* wurtzite GeSi (P63mc): HSE06+D3 static dielectric constant 11.8
* tetragonal SrPbS2 (P4/mmm, tetragonal): r2SCAN+rVV10 density 5.58 g/cm³, energy above competing phases -6 meV/atom, cohesive energy 4.39 eV/atom
* CaCo2O4 (P2/m), temperature: 300: Boltzmann equation in PET-MAD, on a structure that the potential relaxed and DFT didn't mean lattice thermal conductivity at 300 K by the Boltzmann equation in a learned potential 22.10 W/(m K), lattice thermal conductivity in its best direction at 300 K by the Boltzmann equation in a learned potential 30.70 W/(m K), lattice thermal conductivity in its worst direction at 300 K by the Boltzmann equation in a learned potential 10 W/(m K), ratio of the best direction's lattice thermal conductivity to the worst's at 300 K by the Boltzmann equation in a learned potential 3.07, mean lattice thermal conductivity with one isotope of each element at 300 K by the Boltzmann equation in a learned potential 22.32 W/(m K), mean width of the phonons, as a share of their frequency, at 300 K by the Boltzmann equation in a learned potential 1.0 %
* rhombohedral Zr2AsP (R-3m, rhombohedral): anisotropic Eliashberg theory in PBEsol superconducting temperature by anisotropic Eliashberg theory 1.0 K
* BaSi (Cmcm): r2SCAN+rVV10 volume 31.1 Å³ per atom [experiment: volume 30.97 Å³/atom (diffraction)]
* MgB12C2 (Imma): DFT (r2SCAN) volume 7.2 Å³ per atom
* monoclinic (NO)(ClF2) (Cm, monoclinic): r2SCAN+rVV10 formation energy -0.54 eV per atom
* tetragonal ScZrN2 (I41/amd, tetragonal): DFT (r2SCAN) calculated band gap 0.00 eV
* tetragonal PaIr2B2C (I4/mmm, tetragonal): DFT (r2SCAN) formation energy -0.66 eV per atom
* cubic Lu2PtHg (Fm-3m, cubic): DFT (r2SCAN) density 14.39 g/cm³, energy above competing phases 47 meV/atom, cohesive energy 4.60 eV/atom, states at Fermi level 0.44 per eV per atom
* orthorhombic YAlSn (Cmcm, orthorhombic): linear response in r2SCAN electron-phonon coupling λ 0.35
* rhombohedral B2SeS (R3m, rhombohedral): r2SCAN+rVV10 net magnetic moment 0.00 μB per atom
* trigonal RbBe2F5 (P31m, trigonal): TASK calculated excess of the least direct gap over the band gap in TASK 0.10 eV
* rhombohedral LiNbWO6 (R3, rhombohedral): DFT (r2SCAN) (remark: without LO-TO splitting) highest zone-center phonon frequency 975 cm⁻¹
* Heusler MgPd2Sb: DFT (r2SCAN) density 8.72 g/cm³, energy above competing phases 31 meV/atom, cohesive energy 3.71 eV/atom, states at Fermi level 0.30 per eV per atom
* Pt5PbGe (P4/mmm): isotropic Eliashberg theory in PBEsol superconducting temperature by isotropic Eliashberg theory 0.0 K